TiNi2Pt [No. 123], (001) plane strained biaxially by -1.5%; EAM (force field) (remark: doubtful: it relaxed to a cell whose proportions differ from the given one's by over 8%); average volume per atom 13.1 Å3/atom
TiGa7 [Fm-3m], -0.5% biaxial strain in the (001) plane; HSE06; average volume per atom 16.8 Å3/atom
Hf2W [No. 12]; HSE12s; calculated band gap 0.00 eV
PbZnTe2 [No. 122]; evGW0@r2SCAN; calculated direct band gap 1.717 eV
YSc2Sn4 [No. 71]; PET-OMat-S (machine-learned potential) (remark: without LO-TO splitting); highest phonon wavenumber at q = 0 (without LO–TO splitting) 223 1/cm
Mo4Ru6CoNi [No. 8], uniaxial [001] strain of +1.5%; HISS; electronic density of states near the Fermi level (within about 0.4 eV) 0.687 states/eV per atom
delafossite CuAlO2 [R-3m]; LAK; CBM effective mass 0.71 m₀
MgIn2SnN4 [Pmm2]; HSE06; crystallographic density D_x 6.367 g cm⁻³; mean nearest-neighbour distance 2.091 Å; cell length a 3.650 Å; b-axis length 4.694 Å; c 6.525 Å; average In-site bond length (5 nearest neighbors) 2.226 Å
NbMnAl [No. 194], FM state; HSE06; calculated band gap 0.00 eV
Rh2O3(II)-type Fe2O3 [Pbcn], -1.5% biaxial strain in the (100) plane; r²SCAN; longest Fe bond length in the first coordination shell 2.215 Å; (100) out-of-plane strain 1.743 %
C2H10N2O5 [No. 18], under 4 GPa pressure; LDA; CBM effective mass 1.58 m₀
Y2ZrCu6 [No. 191]; PET-OMat-S (machine-learned potential); C44 20.17 GPa; Poisson's ratio (Hill) 0.396; longitudinal sound velocity v_l (polycrystalline) 3.948 km/s; shear sound speed (polycrystalline) 1.638 km/s; Debye temperature from elastic constants 213.5 K
Al2B4As3PSb2 [No. 8], uniaxial ε_[010] = +3%, ε_⊥ = 0; GGA-PBEsol (remark: doubtful: the gap is so narrow that the bands may be inverted); m_h* (harmonic average over directions) 0.253 m₀
Sc2NiVO6 [No. 146]; HSE06; largest on-site spin moment 1.701 Bohr magnetons
HgCdZnSe3 [No. 44]; PBEsol+D3(BJ); heat of formation -0.40 eV/atom
Bi2S3 [No. 14]; HSE06+D3(BJ); calculated direct band gap 1.168 eV; vs expt.: Bi2S3 (Pnma): smallest direct gap 1.7 eV (electrodeposited film)
RbAlP [No. 12], lattice parameters set to RbInP values; PET-MAD-S 1.6 (machine-learned potential); Hill shear modulus 13.95 GPa; VRH-averaged elastic modulus E 32.32 GPa; Poisson's ratio (Hill) 0.158; longitudinal sound velocity v_l (polycrystalline) 3.550 km/s; shear sound speed (polycrystalline) 2.262 km/s; Debye temperature from elastic constants 240.6 K
AuInGeS4 [No. 82]; HSE06; calculated band gap 2.13 eV
BaAg2VTeS2Se [No. 1]; GGA-PBEsol; crystallographic density D_x 5.514 g cm⁻³; mean nearest-neighbour distance 2.475 Å; cell length a 6.329 Å; b-axis length 6.342 Å; c 6.527 Å; average V-site bond length (4 nearest neighbors) 2.334 Å
WMoSSe3 [No. 6]; rev-vdW-DF2; calculated band gap 0.82 eV
NbNi3 [No. 194]; PET-OMat-S (machine-learned potential); average volume per atom 12.4 Å3/atom; vs expt.: NbNi3 (Pmmn): volume 12.32 Å³/atom (diffraction)
CdHg4Se2Te3 [No. 119]; LDA; heat of formation -0.16 eV/atom
AuNi2InSn4 [P-3m1], +1% biaxial strain in the (11-20) plane, other dimensions held; HSE06; calculated band gap 0.00 eV
Ba4NiAsO8 [No. 65], lattice parameters set to Ba4NiSbO8 values; r²SCAN; largest on-site spin moment 1.041 Bohr magnetons